Computed values

KRhF6 in R-3 by r²SCAN => F2 release energy 2.46 eV per molecule, first-step weight loss due to F2 release 11.1 %
Y2Mn3Cu in P63/mmc by r²SCAN+rVV10 => average volume per atom 19 Å3/atom
Rb2ReF6 in Fm-3m by r²SCAN => largest local moment 1.46 μB, saturation magnetisation μ_0M_s 0.00 T, energy of the lowest non-ferromagnetic order relative to the ferromagnetic state -1 meV per magnetic atom
WMoTe4 in Pmn21 by r²SCAN+rVV10 => enthalpy of formation -0.2 eV atom⁻¹
Cs4Li2Pr4Bi5 in P-3m1 by r²SCAN (remark: 4f moments left out) => magnetic moment per atom 0.1 μB/atom
iron(II) fluoride in C2/m by PBE+U => calculated energy band gap 2.6 eV
rhombohedral FeF3 in R-3c by HSE => average volume per atom 14 Å3/atom [experiment: volume 12.98 Å³/atom (diffraction)]
Y6FeTe2 in P-62m by GGA-PBEsol => largest local moment 1.07 μB, saturation magnetisation μ_0M_s 0.02 T, absolute value of the spin polarization at EF 9 %, energy of the lowest non-ferromagnetic order relative to the ferromagnetic state 7 meV per magnetic atom